Computed values

With PBE, we obtain for osbornite (titanium mononitride) (+2% biaxial strain in the (001) plane) (remark: without LO-TO splitting) a highest phonon wavenumber at q = 0 (without LO–TO splitting) of 522 cm-1. Calculations on Cu2ZrP2 (P-3m1) (-1.2% uniaxial strain along [0001]) with LDA yield an average volume per atom of 14.6 Å³/atom. Calculations on SnZr2CGe2 (P3m1) with PBEsol yield a DOS near EF (about ±0.4 eV) of 0.539 states/eV per atom. Calculations on rock-salt zirconium mononitride (Fm-3m) with RPBE yield a bulk modulus B of 239 GPa. Measurements on it find a bulk modulus of 216 GPa (single crystal, from measured single-crystal elastic constants). Calculations on a sheet of CdPb3O4 (+1.6% biaxial strain in its plane) with PBEsol (remark: doubtful) yield an E_vac − E_VBM of 4.07 eV. With PBEsol, we obtain for the gallium aluminum phosphide GaAl2P3 (P3m1) a second-order elastic constant C33 of 168.9 GPa and a second-order elastic constant C44 of 42.25 GPa. With GW (G0W0@PBEsol), we obtain for RbCl (Fm-3m) (on the lattice of KCl) a calculated Eg of 8.18 eV. In the lab, unstrained RbCl (rocksalt, Fm-3m) shows a band gap of 8.2 eV (80 K, direct, Γ15(3/2)-Γ1 interband threshold, optical absorption). Calculations on ZnB2CSi (Pmn21) (at 4.5 GPa) with LDA yield a calculated Eg of 0.00 eV. With PBE+D3(BJ), we obtain for HfReS2Se2 (P3m1) a density ρ of 7.915 g/cm^3, a mean NN distance of 2.508 Å, a lattice parameter a of 3.432 Å, a length of lattice vector c of 12.07 Å and an avg. NN distance at the Hf site (6 neighbors) of 2.586 Å. With r2SCAN, we obtain for the molybdenum vanadium selenide MoVSe4 (P-6m2) a maximum local spin moment of 1.058 μB. With HSEsol, we obtain for alpha-cristobalite silicon dioxide (P43212) a calculated smallest valence-to-conduction band gap at the same k-point of 7.310 eV. Measurements on SiO2 (P42/mnm) find an optical gap of 8.75 eV (single crystal, 290 K, optical absorption threshold). With PET-OMat-S (machine-learned potential), we obtain for Zr2Fe3Ga (P63/mmc) an average volume per atom of 14.9 Å³/atom. With PBEsol, we obtain for the molybdenum tungsten nitride MoW2N3 (P-62c) (+2% biaxial strain in the (11-20) plane, other dimensions held) a mean NN distance of 2.120 Å, a shortest N–neighbor distance in the first coordination shell of 2.115 Å and a distance from N to its farthest first-shell neighbor of 2.394 Å. With PBE, we obtain for the cobalt platinum palladium silicide CoPt2PdSi4 (Pm) (+2% biaxial strain in the (100) plane, other dimensions held) a calculated Eg of 0.00 eV. With PBEsol, we obtain for cubic barium plumbate (Pm-3m) an average volume per atom of 15.7 Å³/atom. When BaPbO3 (C2/m) is measured, the volume is 15.47 Å³/atom (diffraction). Calculations on Zr2PtNi (P4/mmm) with PET-OMat-S (machine-learned potential) (remark: without LO-TO splitting) yield a highest phonon wavenumber at q = 0 (without LO–TO splitting) of 215 cm-1. Calculations on the zirconium titanium niobium nitride ZrTi3Nb2N6 (P4/mmm) (+4.5% uniaxial strain along [100], other dimensions held) with PBEsol yield a DOS near EF (about ±0.4 eV) of 0.467 states/eV per atom, a total energy per atom referenced to zero strain of 30.73 meV/atom and a uniaxial stress (tension positive) of 20.76 GPa. With optB86b-vdW, we obtain for face-centered cubic cobalt a second-order elastic constant C12 of 185.3 GPa, a second-order elastic constant C44 of 154.9 GPa and a maximum local spin moment of 1.631 μB. As measured, it has a C12 of 160 GPa (298 K) and a C44 of 92 GPa (298 K). As measured, Co (cubic close-packed (fcc), nanocrystalline, Fm-3m) has an ordered moment of 1.8 μB (film, 21.6 nm, for Co, 300 K, SQUID magnetometry). Calculations on hexagonal close-packed lanthanum with r2SCAN yield a lattice parameter a of 3.823 Å, a length of lattice vector c of 6.002 Å, a density ρ of 6.072 g/cm^3, a mean NN distance of 3.725 Å, a shortest La–neighbor distance in the first coordination shell of 3.725 Å and a distance from La to its farthest first-shell neighbor of 3.823 Å. In the lab, La (hexagonal close packed, P63/mmc) shows a density of 6.145 g/cm³ (298 K). Calculations on SnSi5C6 (P3m1) (+2.4% biaxial strain in the (0001) plane) with GW (G0W0@PBEsol) yield a calculated smallest valence-to-conduction band gap at the same k-point of 3.432 eV. Calculations on the indium scandium aluminum nitride InScAl2N4 (P3m1) (+2% biaxial strain in the (10-10) plane) with SevenNet-l3i5 (machine-learned potential) yield an average volume per atom of 13.2 Å³/atom. With PBE, we obtain for ordered Ga0.75Al0.25As (Cm) (+4.5% uniaxial strain along [001]) a calculated Eg of 0.43 eV. As measured, Ga0.75Al0.25As (alloy, F-43m) has a band gap of 1.81 eV (film, 300 K, direct, reflectivity). With rSCAN, we obtain for Pb2NbSnO6 (P4mm) an average volume per atom of 14.3 Å³/atom. Calculations on an atomically thin sheet of CdI2 (cadmium(II) iodide) with PBEsol (remark: without LO-TO splitting) yield a highest phonon wavenumber at q = 0 (without LO–TO splitting) of 148 cm-1.